[GW (G₀W₀@LDA)] cubic strontium titanium oxide, +1% biaxial strain in the (001) plane: theoretical direct gap Eg,dir = 3.765 eV [lab value: unstrained SrTiO3 (Pm-3m): smallest direct gap 3.85 eV (spectroscopic ellipsometry at room temperature)]